First-principles data

We ran PET-OMAD-S (machine-learned potential) on orthorhombic YPtGe2 [Cmcm] and found that its volume is 19 Å³/atom.

When tetragonal SrMgPF [P4/nmm] is calculated with HSE, the volume is 20 Å³/atom.

When InBiTe2 [R-3m] is calculated with r2SCAN+D3(BJ), the volume is 33 Å³/atom.

We ran r²SCAN on monoclinic AuIn2Sn2Sb [P2/c] (superlattice period 2 + 2) and found that its volume is 28 Å³/atom.

We ran r²SCAN on tetragonal RuNiAu2 [P4mm] (remark: doubtful: the cells may be in different spin or electronic states, so their differences needn't come from the stated change) and found that its volume is 15 Å³/atom.

We ran DFT-LDA on rhombohedral Cu3Ni3Li2 [R-3m] (superlattice period 1 + 1) and found that its volume is 10 Å³/atom.

We ran HSE on orthorhombic Hf4Cr2ZnCd [Pmmm] (superlattice period 2 + 2) and found that its volume is 18 Å³/atom.

When trigonal NaAgCdSe2 [P3m1] is calculated with r2SCAN-L, the volume is 24 Å³/atom.

We ran r²SCAN on orthorhombic YZrCoNiAl [Pmm2] (superlattice period 2 + 2) and found that its volume is 17 Å³/atom.

When orthorhombic zirconium titanate (ZrTiO4) [Pmma] (superlattice period 2 + 2) is calculated with WC, the volume is 13 Å³/atom.

We ran HSE on orthorhombic Sc3TiNiPt [Pmma] (superlattice period 2 + 2) and found that its volume is 18 Å³/atom.

When rhombohedral RbK2Cu3P2 [R-3m] is calculated with GGA-PBEsol, the volume is 23 Å³/atom.

We ran SevenNet-0 (machine-learned potential) on orthorhombic scandium niobate (ScNbO4) [P21212] and found that its volume is 12 Å³/atom.

When rhombohedral MgZnC2N4 [R-3m] (superlattice period 1 + 1) is calculated with PET-OMAD-S (machine-learned potential), the volume is 11 Å³/atom.

When orthorhombic Sn3Ge3S2Se2Te2 [Pmn21] (superlattice period 2 + 2) is calculated with SG4 (remark: doubtful: it relaxed to a cell whose proportions differ from the given one's by over 8%), the volume is 24 Å³/atom.

We ran GGA-PBEsol on tetragonal molybdenum digermanide and found that its volume is 15 Å³/atom. In experiments on MoGe2 (Pnma), the volume is 15.65 Å³/atom (diffraction).